First-principles data

Within PBE, Fe₂Pt₃Ni₃ (Cmmm) (at 10 GPa) is found to have a volume of 12.6 Å³/atom.
Mn₂AuAl (Pmmm) (+0.75% biaxial strain in the (001) plane) was studied in LDA, where its net moment equals 1.40 μB/atom.
Within PBE, PrAlSn (I41md) (+3% biaxial strain in the (001) plane) is found to have a volume of 27.6 Å³/atom.
CuO (F4̄3m) was studied in PBE, where its density of states within about 0.2 eV of the Fermi level equals 1.103 states/eV per atom, its mean Fermi velocity equals 2.907 10⁵ m/s, its shear modulus (Hill average) equals 19.36 GPa, its Young's modulus (Hill average) equals 55.41 GPa, its elastic constant C11 equals 145.2 GPa and its elastic constant C12 equals 128.5 GPa. When CuO (C2/c) is measured, the shear modulus is 47 GPa (polycrystal, measured elastic data extrapolated to full density) and the Young's modulus is 125 GPa (polycrystal, measured elastic data extrapolated to full density).
Within PBE+U, Y2ZnCrO6 (P21/c) is found to have a net moment of 0.20 μB/atom.
Within LDA, ScAl₂BN₄ (P3m1) (on the lattice of GaAl2BN4) is found to have a hole mass (harmonic mean over directions) of 0.842 m_e.
Hf3CN2 (P-3m1) was studied in WC, where its density of states within about 0.2 eV of the Fermi level equals 0.274 states/eV per atom.
Within PBEsol, Pb₂SnTiO₆ (Pmm2) is found to have an energy of formation of -1.91 eV/atom.
cubic PbZrO₃ (Pm3̄m) was studied in SevenNet-0 (machine-learned potential) (remark: without LO-TO splitting), where its top optical phonon equals 514 cm-1.
Cr₃SnO₈ (C2/m) (+2.25% biaxial strain in the (001) plane) was studied in LDA, where its density of states within about 0.4 eV of the Fermi level equals 0.338 states/eV per atom, its largest spin moment on one atom equals 1.983 μB, its energy relative to the unstrained cell equals 8.616 meV/atom and its mean in-plane stress, positive in tension equals 6.606 GPa.
Within Stillinger-Weber (force field), ordered Cd₀.₇₅Zn₀.₂₅S₀.₂₅Se₀.₇₅ (Pm) (+1.6% biaxial strain in the (001) plane) is found to have an energy relative to the unstrained cell of 4.657 meV/atom and a mean in-plane stress, positive in tension of 1.804 GPa.
Within PBEsol, PbFe₂TiO₆ (R3) (+0.5% biaxial strain in the (0001) plane) is found to have a strain normal to the (0001) plane of -0.496 %.